{"compound": "BaHfGe2Cl", "space_group": "Cc", "system": "+1.2% [100] uniaxial strain", "method": "r2SCAN", "mean atomic volume [Å³ per atom]": 27}
{"compound": "hexagonal trisodium antimonide", "lab value": "volume 29.48 Å³/atom (diffraction)", "method": "PET-OMAD-S (machine-learned potential)", "mean atomic volume [Å³ per atom]": 29}
{"compound": "MgCuBi", "space_group": "F-43m", "system": "cell parameters taken from MgCuSn", "method": "PBE", "mean density of states in a window of roughly ±0.2 eV centred on EF [states/eV per atom]": 0.167, "mean magnitude of the group velocity on the Fermi surface [10⁵ m/s]": 8.099}
{"compound": "In2GaScN4", "space_group": "Pm", "system": "on the lattice of In2GaAlN4", "method": "PBEsol", "hole effective mass (harmonic mean over directions) [m_e]": 0.434}